First-principles data

Crystal	Space group	System	experiment	Method	Remark	Result
CuLiS	F$\bar{4}$3m	-	CuLiS (phase not stated): optical gap 2.5 eV (forbidden direct transition assumed, sputtered film, optical transmission and reflection)	r²SCAN+D3(BJ)	-	theoretical VBM–CBM gap 1.5 eV
GaSb$_3$Se$_4$Te$_2$	R3m	-	-	DFT-LDA	doubtful: it includes the strain energy of another functional's geometry	heat of formation -0.3 eV atom⁻¹
rock salt FNa	-	+1% uniaxial strain along [110]	unstrained FNa (Fm-3m): band gap 11.5 eV	DFT (r2SCAN)	-	theoretical VBM–CBM gap 6.9 eV
AlAsGa$_2$N$_4$	Pm	-	-	PET-OMAD-S+D3(BJ) (machine-learned potential)	-	wavenumber of the lowest-lying optical phonon at the Brillouin zone centre (negative if imaginary) 114.5 cm-1
Ge$_7$Si	R3	-	-	DFT (r2SCAN)	doubtful: it includes the strain energy of another functional's geometry	heat of formation 0.2 eV atom⁻¹
H$_6$LiSrTi	F$\bar{4}$3m	-	-	DFT (PBEsol)	-	heat of formation -0.2 eV atom⁻¹
C$_3$Si$_2$Ti	P3m1	-	-	DFT (PBEsol)	-	a 3.151 Å; c-axis length 15.65 Å; ρ 3.455 g cm⁻³; average nearest-neighbor distance 1.913 Å; shortest Ti–X distance (X in the first shell) 1.970 Å; distance from titanium to the furthest atom in its first coordination sphere 2.073 Å
Pd$_2$Si$_4$W$_3$	C2/m	-	-	DFT (r2SCAN)	-	heat of formation 0.0 eV atom⁻¹
Al$_3$As$_2$Ga$_3$N$_4$	P3m1	+2.4% biaxial strain in the (0001) plane, other dimensions held	-	DFT (PBEsol)	-	mean density of states in a window of roughly ±0.4 eV centred on E$_F$ 0.120 states/eV per atom; strain energy per atom 12.43 meV atom⁻¹; mean biaxial stress (tension positive) 5.929 GPa
AlAs$_3$Ga$_2$	Imm2	-	-	DFT (r2SCAN)	-	a 4.014 Å; lattice parameter b 12.03 Å; c-axis length 5.666 Å; ρ 4.748 g cm⁻³; average nearest-neighbor distance 2.453 Å; shortest Al–X distance (X in the first shell) 2.453 Å
PdPtS$_2$Se$_2$	-	two-dimensional crystal, -0.8% biaxial strain in its plane	-	hybrid DFT (HSE06)	-	ionisation energy 6.1 eV
Al$_2$NP	P$\bar{3}$m1	-	-	r²SCAN+rVV10	-	atomic volume 12 Å³/atom
BaO$_6$SrTi$_2$	I4mm	-1% biaxial strain in the (100) plane	-	DFT (PBEsol)	-	atomic volume 12 Å³/atom
vacancy-ordered double perovskite Br$_6$Cs$_2$Pt	-	-	optical gap 1.88 eV (powder)	WC	-	theoretical lowest direct band-gap energy E$_{dir}$ 0.993 eV
VSiC2	P63mc	-	-	PET-OMat-S (machine-learned potential)	-	atomic volume 11 Å³/atom
Fe$_2$ReSi$_2$Y	Cmmm	-	-	optB88-vdW	-	magnetic moment per atom 0.5 μB/atom
NiO	Fm-3m	+2% biaxial strain in the (001) plane, other dimensions held	-	rigid-ion Morse (force field)	not the ground state	strain energy per atom 9.670 meV atom⁻¹; mean biaxial stress (tension positive) 7.883 GPa
AlBGa$_2$N$_4$	P3m1	-	-	DFT (PBEsol)	-	m$_e$* 0.29 m_e
Cu$_2$KO$_4$Rb	Amm2	+0.8% biaxial strain in the (001) plane	-	DFT (PBEsol)	-	strain energy per atom 0.649 meV atom⁻¹; mean biaxial stress (tension positive) 0.782 GPa
Al$_3$In$_4$N$_8$Sc	Pm	on the lattice of ScGa4Al3N8	-	mBJ	-	m$_e$* 0.33 m_e
ZrHf3O8	C222	-	-	DFT (PBE)	-	heat of formation -3.5 eV atom⁻¹
AsCa$_2$Na$_2$Sb	P4mm	-	-	DFT (PBEsol)	doubtful: it includes the strain energy of another functional's geometry	heat of formation -0.7 eV atom⁻¹
AlInO$_6$ScY	R3	+1.5% uniaxial strain along [1-100]	-	DFT (PBE)	doubtful	harmonic average of the effective mass of holes over crystal directions 1.699 m_e
AgBiO$_2$	R$\bar{3}$m	-	-	DFT (PBE)	without LO-TO splitting	highest optical phonon frequency at Γ 523 cm-1
Co$_5$CuPt$_2$	P3m1	+1% biaxial strain in the (0001) plane	-	DFT (PBEsol)	doubtful	strain energy per atom 3.632 meV atom⁻¹
zabuyelite (CLi$_2$O$_3$)	-	+1.6% biaxial strain in the (001) plane	unstrained CLi2O3 (C2/c): highest zone-centre phonon 1468 cm⁻¹ (powder, ATR infrared spectroscopy)	DFT (PBEsol)	without LO-TO splitting	highest optical phonon frequency at Γ 1470 cm-1
C15 MgZn2	Fd-3m	-	-	vdW-DF	-	mean density of states in a window of roughly ±0.2 eV centred on E$_F$ 0.237 states/eV per atom
AgO$_3$P	R3m	-	-	DFT (PBE)	-	heat of formation -1.2 eV atom⁻¹
chalcopyrite AgInSe$_2$	I$\bar{4}$2d	-	formation enthalpy -241.8 kJ/mol	DFT-LDA	doubtful: it includes the strain energy of another functional's geometry	heat of formation -0.4 eV atom⁻¹
Cu$_3$Pt	Pm$\bar{3}$m	-	band gap 0 eV (ordered L1_2, metallic, no gap)	rVV10	-	theoretical VBM–CBM gap 0.0 eV
Cl$_3$PSnZn$_2$	P4/mmm	-	-	DFT (PBE)	-	heat of formation -0.6 eV atom⁻¹
In7NP3As3	Imm2	-	-	DFT (PBEsol)	-	atomic volume 25 Å³/atom